Q: What does r²SCAN give for WMo2N3 (P-3m1) (-1% uniaxial strain along [0001])?
A: The volume per atom is 10.0 Å3/atom.

Task: estimate the GGA-PBE result for Sc3InAlN5 (R3m) (-1% uniaxial strain along [1-100]).
Answer: volume per atom 11.2 Å3/atom

Experimentally, SnSe (Fm-3m) has a volume of 27.27 Å³/atom (diffraction).
Task: estimate the GGA-PBEsol result for hexagonal SnSe (P6_3/mmc).
Answer: volume per atom 26.7 Å3/atom

Q: What does GFN1-xTB (tight binding) give for trigonal ordered Ge0.75Si0.25 (P-3m1)?
A: The volume per atom is 23.7 Å3/atom.

Q: What does MACE-MPA-0+D3(BJ) (machine-learned potential) give for monoclinic ordered Mg0.25Cd0.5Zn0.25Te (Cm)?
A: The volume per atom is 33.0 Å3/atom.

In experiments on unstrained MgAuGa (P-62m), the volume is 17.62 Å³/atom (296 K, diffraction).
Q: What does GGA-PBEsol give for hexagonal MgAuGa (P-62m) (+2% biaxial strain in the (11-20) plane)?
A: The volume per atom is 17.8 Å3/atom.

Experiment gives unstrained NiSi (Pnma) a volume of 12.10 Å³/atom (diffraction).
Task: estimate the PET-OMat-S (machine-learned potential) result for B20 NiSi (P2_13) (+2% biaxial strain in the (001) plane).
Answer: volume per atom 11.6 Å3/atom

Task: estimate the GGA-PBE result for hexagonal ReMoO6 (P6/mmm).
Answer: volume per atom 15.0 Å3/atom

Task: estimate the r²SCAN result for trigonal ZrMo3N4 (P-3m1) (at 12 GPa).
Answer: volume per atom 10.1 Å3/atom

Task: estimate the GFN1-xTB (tight binding) result for CuAu-ordered In0.5Ga0.5P (P-4m2).
Answer: volume per atom 24.1 Å3/atom

Q: What does PET-MAD-S 1.6+D3(BJ) (machine-learned potential) give for SnGeSSe3 (Pm) (+1.6% biaxial strain in the (001) plane)?
A: The volume per atom is 24.1 Å3/atom.

Task: estimate the DFT-LDA result for tetragonal MgGeSi2N4 (I-4).
Answer: volume per atom 11.2 Å3/atom

Q: What does DFT-LDA give for orthorhombic BaPbZr2O6 (Cmmm)?
A: The volume per atom is 14.0 Å3/atom.

Experimentally, YIn3 (Pm-3m) has a volume of 24.33 Å³/atom (diffraction).
Q: What does MACE-MPA-0 (machine-learned potential) give for AuCu3-type YIn3 (Pm-3m)?
A: The volume per atom is 25.1 Å3/atom.

Task: estimate the GGA-PBE result for rhombohedral InBSb2 (R3m).
Answer: volume per atom 26.7 Å3/atom

Task: estimate the GGA-PBEsol result for tetragonal MgLa2Ni2 (P4/mbm).
Answer: volume per atom 21.7 Å3/atom

When RbTaO3 (C2/m) is measured, the volume is 16.53 Å³/atom (diffraction).
Task: estimate the SevenNet-l3i5 (machine-learned potential) result for RbTaO3 (Amm2).
Answer: volume per atom 13.7 Å3/atom

Task: estimate the PET-MAD-S 1.6 (machine-learned potential) result for cubic Ba2BiTaO6 (Fm-3m) (+1% uniaxial strain along [111]).
Answer: volume per atom 15.9 Å3/atom

Q: What does PET-OMat-S (machine-learned potential) give for Zr2VIr3Si3 (Amm2)?
A: The volume per atom is 15.5 Å3/atom.

In experiments on unstrained Cs2AgBiCl6 (Fm-3m), the volume is 31.43 Å³/atom (293 K, diffraction).
Q: What does r²SCAN give for cubic Cs2AgBiCl6 (-3.6% biaxial strain in the (111) plane)?
A: The volume per atom is 30.6 Å3/atom.

Task: estimate the PET-OMat-S (machine-learned potential) result for cubic LiBiHfTiO6 (F-43m).
Answer: volume per atom 12.7 Å3/atom

Q: What does DFT-LDA give for rhombohedral ordered Mg0.4Zn0.6Se (R3m)?
A: The volume per atom is 23.4 Å3/atom.

Q: What does GGA-PBEsol give for Ba2PbSnO6 (P4/mmm) (+1% biaxial strain in the (001) plane)?
A: The volume per atom is 15.1 Å3/atom.

Task: estimate the GGA-PBEsol result for orthorhombic Mg2ZrSiO6 (Pmm2).
Answer: volume per atom 11.9 Å3/atom

Task: estimate the PET-OMat-S (machine-learned potential) result for monoclinic Ru2IrNi (P2/m) (at 20 GPa).
Answer: volume per atom 12.6 Å3/atom

Task: estimate the GGA-PBEsol result for orthorhombic Tl2OsCl3Br3 (Fmm2) (+3.6% biaxial strain in the (001) plane).
Answer: volume per atom 27.4 Å3/atom

Q: What does revPBE give for tetragonal BiAlSb2 (P-4m2)?
A: The volume per atom is 37.6 Å3/atom.

Task: estimate the GGA-PBE result for cubic Mn3Au2Al (Fd-3m).
Answer: volume per atom 16.8 Å3/atom

Task: estimate the rev-vdW-DF2 result for HfSSe (P3m1).
Answer: volume per atom 23.2 Å3/atom

As measured, Ge (Fd-3m) has a volume of 22.64 Å³/atom (298 K, diffraction).
Q: What does AM05 give for Ge?
A: The volume per atom is 23.2 Å3/atom.

Experimentally, HfO2 (P21/c) has a volume of 11.53 Å³/atom (diffraction).
Q: What does revPBE give for ferroelectric orthorhombic HfO2?
A: The volume per atom is 11.6 Å3/atom.

Q: What does GGA-PBEsol give for cubic Li2InPb (Fm-3m) (+2% biaxial strain in the (001) plane)?
A: The volume per atom is 20.5 Å3/atom.